Computed values

PBEsol gives Hf3Ti3CoSeS (space group P-6) (remark: without LO-TO splitting) a maximum zone-center phonon frequency (no LO-TO splitting) of 303 cm⁻¹. HSE06 predicts that KCN5O2 (space group Cc) ((001) plane strained biaxially by -1.5%, remaining dimensions unchanged) (remark: doubtful) has a direction-averaged hole mass m_h (harmonic mean) of 2.781 m0. mBEEF gives Hf3AlN (space group Cmcm) a D(E) averaged from about 0.2 eV below to about 0.2 eV above E_F of 0.469 states/eV per atom. HSE06 gives Cu2AuAl (space group P4/mmm) (cell parameters taken from Pd2AuAl) a D(E) averaged from about 0.2 eV below to about 0.2 eV above E_F of 0.235 states/eV per atom and an average Fermi velocity of 11.78 10⁵ m/s. PBEsol gives IrCu6 (space group C2/m) a lowest zone-center optical phonon frequency (negative if imaginary) of 85.16 cm⁻¹. optB88-vdW gives Ta3ReS6Se2 (space group Imm2) (under biaxial strain of -1.5% in the (010) plane) a theoretical band-gap energy of 0.00 eV. Stillinger-Weber (force field) gives CdHgSSe (space group P3m1) a lowest zone-center optical phonon frequency (negative if imaginary) of 64.78 cm⁻¹. PBEsol gives ErRhIn5 (space group P4/mmm) an average volume per atom of 22.2 Å3/atom. r2SCAN gives Pb8S5Se3 (space group C2/m) (C2/m ordering, 46% unlike pairs) a calculated density of 7.700 g/cm3, a mean nearest-neighbor separation of 3.000 Å, a lattice constant a of 18.65 Å, a cell parameter along the b axis of 4.279 Å, a lattice parameter c of 14.19 Å and a β (conventional cell) of 128.5 degrees. PBEsol predicts that RuAuF6 (space group R-3m) (remark: doubtful: the cell is unstable against strain in DFT) has a c11 of -6.12 GPa, a c12 of 110.5 GPa, a c13 of 31.71 GPa, a c33 of 45.55 GPa and a c44 of 5.20 GPa. PBEsol predicts that Pd5Co2SiGe3 (space group P3m1) has a formation energy from the elements of -0.31 eV/atom. MACE-MPA-0 (machine-learned potential) predicts that Ge4Sn2S3Se3 (space group Cm) (remark: doubtful: it relaxed to a cell whose proportions differ from the given one's by over 8%; without LO-TO splitting) has a maximum zone-center phonon frequency (no LO-TO splitting) of 255 cm⁻¹. LDA predicts that K3MnCl5 (space group I4/mcm) (opposite spins on successive (101) layers) has a net magnetization of 0.00 μ_B/atom. HSE06 predicts that Mn3WO6 (space group R-3) (-1.5% uniaxial strain along [11-20]) (remark: not the ground state) has a largest atomic spin magnetic moment of 4.562 μB. Experimentally, unstrained Mn3WO6 (Ni3TeO6-type, R3) has an ordered moment of 4.2 μB (for Mn, 5 K, neutron powder diffraction). MACE-MPA-0 (machine-learned potential) predicts that AgCu3Ga3 (space group I4mm) (remark: without LO-TO splitting) has a maximum zone-center phonon frequency (no LO-TO splitting) of 199 cm⁻¹. PBEsol predicts that TiPt9Cu2 (space group P4/mmm) has a D(E) averaged from about 0.4 eV below to about 0.4 eV above E_F of 0.879 states/eV per atom. PET-OMat-S (machine-learned potential) predicts that Zr4MoN5 (space group R-3m) has a lowest zone-center optical phonon frequency (negative if imaginary) of 101.9 cm⁻¹. HISS+SOC predicts that LaPdCuLi (space group R3m) has a D(E) averaged from about 0.2 eV below to about 0.2 eV above E_F of 0.381 states/eV per atom and an average Fermi velocity of 5.563 10⁵ m/s. PBEsol gives Pb2CdSnTe4 (space group Cccm) (under uniaxial strain of +1.6% in the [100] direction, other dimensions fixed) a theoretical band-gap energy of 0.00 eV. PBEsol predicts that Zr2CoRuSi2 (space group C2/m) (remark: without LO-TO splitting) has a maximum zone-center phonon frequency (no LO-TO splitting) of 406 cm⁻¹. r2SCAN gives W7Co6 (space group R-3m) (under biaxial strain of -2.4% in the (10-10) plane) a D(E) averaged from about 0.4 eV below to about 0.4 eV above E_F of 0.771 states/eV per atom, a ΔE vs. the undeformed cell of 25.20 meV per atom and an average in-plane stress (tensile positive) of -14.53 GPa. optB88-vdW gives MnCo2In (space group Fm-3m) a c12 of 138.4 GPa, a c44 of 94.77 GPa, a largest atomic spin magnetic moment of 2.921 μB, a Poisson's ratio (Hill) of 0.330, an aggregate compressional wave velocity V_P of 5.176 km s⁻¹ and a transverse wave speed c_T in a polycrystalline solid of 2.610 km s⁻¹. r2SCAN predicts that Nb5WV4 (space group P4/mmm) (remark: without LO-TO splitting) has a maximum zone-center phonon frequency (no LO-TO splitting) of 248 cm⁻¹. LDA (VWN) predicts that 2H-NbS2 (space group P6_3/mmc) (remark: doubtful: it includes the strain energy of another functional's geometry) has a relative total energy (R3m phase taken as zero) of 4.36 meV per atom.